Within PET-OMat-S (machine-learned potential), the strontium arsenide SrAs (P-6m2) is found to have a V/N of 31.7 Å3/atom.

Pd substituting for Ni (next to 12 Ni) in CrNi$_{7}$ intermetallic (Fm-3m) (on 1 of 28 sublattice sites) was studied in PET-OMat-S (machine-learned potential), where its substitution energy E$_{sub}$ equals 0.18 eV.

The (010) surface of ScRhGe (Pnma) (8.2 Å film) was studied in PBEsol, where its WF equals 4.14 eV.

fluorite-type Sn$_{2}$Pt (Fm-3m) was studied in r²SCAN, where its lattice parameter a equals 6.485 Å. In experiments on it, a = 6.425 Å (fluorite type).

Neutral antisite Si on the Co sublattice in ThCr2Si2-type Co$_{2}$LaSi$_{2}$ (I4/mmm) (25-site supercell) was studied in AM05, where its N(E) within ~0.4 eV of E$_{F}$ equals 0.721 states/eV per atom.

Within PET-OMAD-S (machine-learned potential), Sr$_{2}$Ca$_{2}$Mg intermetallic (I4/mmm) is found to have an incompressibility of 16 GPa.

PdSe$_{6}$Cl$_{2}$ (P2$_{1}$/c) was studied in rev-vdW-DF2, where its calculated maximum bandgap in the neighbourhood of the Fermi energy equals 0.986 eV and its calculated energy of the lowest unoccupied state relative to the highest occupied state equals 0.986 eV.

Within HSE06, ordered Mg$_{0.25}$Zn$_{0.75}$O (Pmmm) (remark: doubtful: it includes the strain energy of another functional's geometry) is found to have a ΔE$_{f}$ of -1.78 eV/atom.

Within HSE06, S substituting for O (site 3 of 3) in InSr$_{2}$SbO$_{6}$ (P2$_{1}$/c) (on 1 of 24 sublattice sites) is found to have a calculated maximum bandgap in the neighbourhood of the Fermi energy of 2.982 eV and a calculated energy of the lowest unoccupied state relative to the highest occupied state of 2.982 eV. In experiments on InSr2SbO6 (P21/c), the optical gap is 4.0 eV (roughly, leaving aside a weak absorption at lower energies, at room temperature, by diffuse reflectance, on a powder).

Within r²SCAN, Cr substituting for vanadium (next to 12 V and 2 Zn) in V$_{8}$Zn intermetallic (I4/mmm) (on 1 of 24 sublattice sites) is found to have a N(E) within ~0.4 eV of E$_{F}$ of 1.183 states/eV per atom.

A neutral Bi vacancy in SrBi2Al2O7 (R32) (48-atom cell) was studied in LDA (remark: doubtful), where its calculated maximum bandgap in the neighbourhood of the Fermi energy equals 2.923 eV.

Within r2SCAN+rVV10, Rh substituting for W in WC-type WN (on 1 of 18 sublattice sites) is found to have a N(E) within ~0.4 eV of E$_{F}$ of 0.427 states/eV per atom.

The (010) surface of PdAg4Sn (C2/m) (4.3 Å film) was studied in MACE-MPA-0 (machine-learned potential), where its surface energy σ equals 0.77 J/m2.

the rubidium potassium tin iodide Rb$_{3}$KSn$_{2}$I$_{12}$ (P1) was studied in rSCAN, where its calculated band-gap energy equals 0.99 eV.

Within r2SCAN+D3(BJ), Hg substituting for In (site 3 of 6) in a sheet of In6Ga2TeSe7 (1 in 12) is found to have a CBM depth below vacuum of 5.66 eV.

Within PBEsol, Ga$_{3}$InCu$_{8}$Ti$_{2}$Sc$_{2}$ (I4/mmm) is found to have a V/N of 14.7 Å3/atom.

Cl substituting for S (4-fold site) in niobium tin sulfide Nb$_{6}$SnS$_{8}$ (P-3) (on 1 of 24 sublattice sites) was studied in HSE03, where its N(E) within ~0.4 eV of E$_{F}$ equals 0.174 states/eV per atom.

Cl substituting for Se (3-fold site) in Cr$_{4}$SbSe$_{8}$ (R-3m) (on 1 of 16 sublattice sites) was studied in HSE06, where its total spin magnetic moment of the cell equals 23.16 μB and its maximum atom-resolved spin moment equals 3.213 μB.

Zn substituting for In (site 4 of 4) in In$_{6}$P$_{5}$As (Pmm2) (on 1 of 12 sublattice sites) was studied in HSE06 (remark: doubtful: it includes the strain energy of another functional's geometry), where its substitution energy E$_{sub}$ equals 0.97 eV.

Within r2SCAN-L, Pt8GaCu7 (P2/m) (far pair) is found to have a N(E) within ~0.4 eV of E$_{F}$ of 0.488 states/eV per atom.

The neutral Bi vacancy in Au$_{2}$Ag$_{2}$SnBi intermetallic (I4mm) (30-site supercell) was studied in r²SCAN, where its N(E) within ~0.4 eV of E$_{F}$ equals 0.341 states/eV per atom.

N substituting for S in sodium beryllium sulfide Na$_{2}$BeS$_{2}$ (C2/c) (on 1 of 12 sublattice sites) was studied in HSE06, where its lattice parameter a equals 8.058 Å, its length of lattice vector b equals 11.12 Å, its lattice parameter c equals 5.407 Å, its average of the 2 shortest interatomic distances from the doping site equals 1.690 Å and its lattice volume change on a per-atom basis equals -2.548 %.

Co$_{2}$Pd$_{2}$Ni intermetallic (R3m) was studied in PET-OMat-S (machine-learned potential), where its incompressibility equals 184 GPa.

Within HSE06, Al$_{2}$In$_{5}$PAs$_{6}$ (I-4m2) is found to have a calculated maximum bandgap in the neighbourhood of the Fermi energy of 1.075 eV and a calculated energy of the lowest unoccupied state relative to the highest occupied state of 1.075 eV.

Neutral antisite Pt on the Zr sublattice in Zr$_{2}$V$_{3}$Pt intermetallic (P6$_{3}$/mmc) (36-site supercell) was studied in r²SCAN, where its average outward displacement of the defect's nearest neighbors equals -0.026 Å and its largest displacement magnitude among host-lattice atoms equals 0.076 Å.

Within BEEF-vdW, the (0 0 1) surface of zirconium nickel silicide ZrNiSi$_{2}$ (Cmcm) (5.7 Å thick film) (remark: doubtful: it includes the strain energy of another functional's geometry) is found to have a surface energy σ of 1.61 J/m2.

Within PBEsol, Zr$_{2}$N$_{2}$Te (P-3m1) is found to have a N(E) within ~0.4 eV of E$_{F}$ of 0.133 states/eV per atom.

Within optB88-vdW, the neutral Ge vacancy (next to 4 Ge) in Ge$_{2}$Si (P31m) (36-site supercell) (remark: doubtful) is found to have a total spin magnetic moment of the cell of 0.244 μB and a maximum atom-resolved spin moment of 0.033 μB.

MnSb2O6 (P-31m) was studied in PBEsol, where its V/N equals 12.1 Å3/atom. Measurements on it find a volume of 12.16 Å³/atom (298 K, diffraction).

Within r2SCAN+D3(BJ)-ATM, a neutral Zn interstitial in HgZn5Te6 (P-4m2) (24-atom cell) is found to have a calculated energy of the lowest unoccupied state relative to the highest occupied state of 0.000 eV.

Sb substituting for Se in chalcopyrite InCuSe$_{2}$ (on 1 of 16 sublattice sites) was studied in HSE06 (remark: doubtful: it includes the strain energy of another functional's geometry), where its substitution energy E$_{sub}$ equals 1.89 eV.

Within PET-OMat-S (machine-learned potential), the (11-20) surface of Al$_{2}$InNAs$_{2}$ (P3m1) (9.6 Å thick film) is found to have a surface energy σ of 0.59 J/m2.